| crystal | symmetry | system | measured | theory | remark | result |
|---|---|---|---|---|---|---|
| magnesium zinc oxide (Mg3Zn2O5) | R-3m, #166 | uniaxial [0001] strain of -3% | - | DFT (PBEsol) | - | lattice constant a 3.022 Å; lattice constant c 35.44 Å; density 5.043 g/cm³; mean distance to the nearest neighbour 2.099 Å; shortest distance from Mg to its first shell of neighbours 2.090 Å; longest distance from Mg to its first shell of neighbours 2.107 Å |
| InScNP | P3m1, #156 | +2.25% equibiaxial strain in (0001) | - | DFT (PBE) | without LO-TO splitting | top optical phonon 461 cm⁻¹ |
| B2 lithium auride | - | - | - | WC | doubtful | mean Fermi velocity 8.716 10⁵ m/s |
| LiCrO2 | C2/m | - | - | r2SCAN meta-GGA | - | calculated band gap 2.64 eV |
| In3PSb2 | Cmcm, #63 | - | - | MACE-MPA-0 (machine-learned potential) | doubtful: the cells may differ in a second way, such as a distortion that only some of them made, so their differences needn't come from the stated change | energy of formation 0.01 eV per atom |
| Ag2FCl | P4/mmm | - | - | DFT (PBEsol) | - | density 6.474 g/cm³; mean distance to the nearest neighbour 2.503 Å; lattice constant a 3.721 Å; lattice constant c 5.007 Å; mean distance from the Ag site to its 6 nearest neighbours 2.588 Å |
| lead titanium niobium oxide (Pb2TiNbO6) | P4/mmm, #123 | uniaxial [110] strain of -1.5% | - | PW91 | - | volume 13.1 Å³ per atom |
| MoReS4 | Cm | +1% biaxial strain in the (100) plane, other dimensions held | - | optB88-vdW | - | density of states within about 0.2 eV of the Fermi level 0.478 states/eV per atom |
| BaCaF2Cl2 | R-3m, #166 | - | - | DFT (PBE) | - | mean electron mass 1.01 electron masses |
| titanium niobium tantalum carbide (TiNb2TaC4) | P2/m, #10 | - | - | PET-OMat-S (machine-learned potential) | - | bulk modulus 284 GPa |
| Eu-Pd-Cd compound Eu3Pd4Cd8 | Fm-3m, #225 | - | - | PBE+U | - | volume 22.8 Å³ per atom |
| lithium iron zirconium oxide (LiFeZr2O6) | Amm2, #38 | - | - | DFT (PBEsol) | not the ground state; doubtful | mean electron mass 3.68 electron masses |
| cerium yttrium cobalt silicide (CeYCo4Si4) | C2/m, #12 | - | - | rVV10 | doubtful | density of states within about 0.2 eV of the Fermi level 0.793 states/eV per atom |
| AlAsO4 | I-4 | on the lattice of AlPO4 | - | GW (G0W0 from PBE) | - | calculated band gap 7.68 eV |
| cubic strontium stannate | Pm-3m, #221 | - | SrSnO3 (orthorhombic perovskite, Pnma): band gap = 4.27 eV (indirect) | DFT-LDA | - | calculated band gap 1.79 eV |
| Ta-Ru-Co-In compound TaRuCoIn | P4mm, #99 | - | - | DFT (PBE) | doubtful | largest spin moment on one atom 0.424 μB; Drude plasma energy (along c) 2.082 eV; resistivity times mean free path, ρλ (along c) 29.48 10⁻¹⁶ Ω m² |
| AgI (silver iodide) | Fm-3m, #225 | - | AgI (wurtzite, P63mc): band gap = 2.8 eV (300 K) | HSE06 hybrid DFT | - | calculated smallest direct gap 3.428 eV |
| GaAlN2 | Cm | -1% biaxial strain in the (001) plane | - | SevenNet-l3i5+D3(BJ) (machine-learned potential) | - | energy relative to the unstrained cell 2.369 meV/atom; mean in-plane stress, positive in tension -3.544 GPa |
| Mn-Pt-Co compound MnPtCo2 | P4mm, #99 | - | - | revPBE | - | net moment 1.70 μB per atom |
| CsNbF6 | R-3 | - | - | PBE0 | - | calculated band gap 8.22 eV |
| yttrium scandium aluminum oxide (YScAl2O6) | P2_1/c, #14 | - | - | DFT (PBEsol) | - | calculated smallest direct gap 3.231 eV |
| ZrTe2 (zirconium ditelluride) | P-3m1, #164 | +2% equibiaxial strain in (0001) | - | PBE+D3(BJ) | without LO-TO splitting | top optical phonon 219 cm⁻¹ |
| Hg2Ga2SSe3 | - | sheet | - | PBE+D3(BJ) | doubtful: it includes the strain energy of another functional's geometry | energy of formation -0.05 eV per atom |
| TaNbCN | P3m1, #156 | uniaxial [1-100] strain of +1% | - | DFT (PBE) | - | lattice constant a 3.026 Å; lattice constant c 5.743 Å; density 11.01 g/cm³; mean distance to the nearest neighbour 2.247 Å; shortest distance from C to its first shell of neighbours 2.242 Å; longest distance from C to its first shell of neighbours 2.253 Å |
| aluminum ruthenium nitride (AlRuN2) | R-3m, #166 | - | - | DFT (PBEsol) | - | volume 8.9 Å³ per atom |
| ScInN2 | P4/mmm | - | - | r2SCAN+rVV10 | - | mean electron mass 0.14 electron masses |
| lanthanum ruthenium germanide (LaRu2Ge2) | I4/mmm, #139 | - | - | r2SCAN meta-GGA | - | density of states within about 0.2 eV of the Fermi level 0.405 states/eV per atom |
| fcc cobalt | - | - | saturation moment per atom = 1.7 μB (fcc, bulk phase value) | revPBE | - | net moment 1.65 μB per atom |
| Zr3Ge3N8 | C2, #5 | -1% equibiaxial strain in (100) | - | DFT-LDA | - | hole mass (harmonic mean over directions) 1.020 m_e |
| Ga2BP3 | Imm2, #44 | +3% equibiaxial strain in (001) | - | r2SCAN+D4 | - | hole mass (harmonic mean over directions) 0.240 m_e; energy relative to the unstrained cell 18.05 meV/atom; mean in-plane stress, positive in tension 5.479 GPa |
| cubic cadmium selenide | F-43m, #216 | - | CdSe (P63mc): bulk modulus = 53.4 GPa | PBE+D3(BJ) | - | bulk modulus 50 GPa |
| In7P3Sb4 | Imm2, #44 | - | - | DFT (PBE) | - | lattice constant a 4.491 Å; lattice constant b 4.491 Å; lattice constant c 44.32 Å; density 5.141 g/cm³; mean distance to the nearest neighbour 2.723 Å; shortest distance from In to its first shell of neighbours 2.638 Å |